| crystal | space group | system | method | result | expt. |
|---|---|---|---|---|---|
| As₂Cl₂SbTa | P6̄m2, hexagonal | - | vdW-DF-cx | D(E) averaged from about 0.2 eV below to about 0.2 eV above E_F 0.514 states/eV per atom | - |
| As₂GaIn₃N₂ | P4̄m2, tetragonal | (100)-plane biaxial strain: +2% | MACE-MPA-0 (machine-learned potential) | average volume per atom 20.8 Å³/atom | - |
| wurtzite carborundum | - | - | revPBE | average volume per atom 10.7 Å³/atom | volume 10.34 Å³/atom (diffraction) |
| Al₅Ti₃ | Pmmm, orthorhombic | (010)-plane biaxial strain: +3% | DFT-PBEsol | computed energy band gap 0.00 eV | - |